DFT results

Nb1 O4 Y1 (space group #13), (0 0 1) facet, 5.3 Å film / DFT (PBE) / theoretical smallest direct gap 4.105 eV [experiment: bulk Nb1 O4 Y1 (C2/c): band gap 4.1 eV]
O4 Ta1 Y1 (space group #4), (1 0 0) facet, 10.3 Å film / RPBE / VBM depth below vacuum 6.4 eV
Fe2CoPt (space group Cmcm) / r2SCAN meta-GGA / DOS near EF (about ±0.2 eV) 0.618 states/eV per atom / spin polarization near the Fermi level -59.40 % / largest local spin magnetic moment μ_spin 3.013 μ_B
2H-GaCuO2, (10-10) facet, 7.9 Å film / r²SCAN+D3(BJ)-ATM / VBM depth below vacuum 5.0 eV
Fe4 Hf1 Y1 (space group #216), neutral Fe vacancy defect (Vac(Fe)), 24-atom cell, from the pure elements / DFT (PBEsol) / energy of formation 2.8 eV
tetragonal EuTiO3 / DFT-LDA (remark: doubtful) / DOS near EF (about ±0.4 eV) 0.818 states/eV per atom / spin polarization near the Fermi level 70.00 %
Pb1 Se4 Sn3 (space group #221) / DFT (PBEsol) / E_f -0.5 eV/atom
La6 Lu1 O12 Y1 (space group #148) / DFT (PBE) / electron band mass 0.59 m_0
stishovite (SiO2), neutral Si vacancy defect (Vac(Si)), 24-atom cell / mBJ / theoretical maximum gap around the Fermi energy 4.855 eV / theoretical highest occupied to lowest unoccupied eigenvalue gap 0.092 eV [experiment: undoped SiO2 (P42/mnm): optical gap 8.75 eV (single crystal, 290 K, optical absorption threshold)]
PbSnSSe (space group P4/mmm) / DFT-LDA / cell volume per atom 25 Å³ per atom
As5 Ga2 In3 (space group #44), (1 0 0) facet, 8.4 Å film / PBE0 / theoretical band gap Eg 2.3 eV
tetragonal HfO2, (1 0 0) facet, 9.0 Å film / HSE06@PBE / VBM depth below vacuum 6.2 eV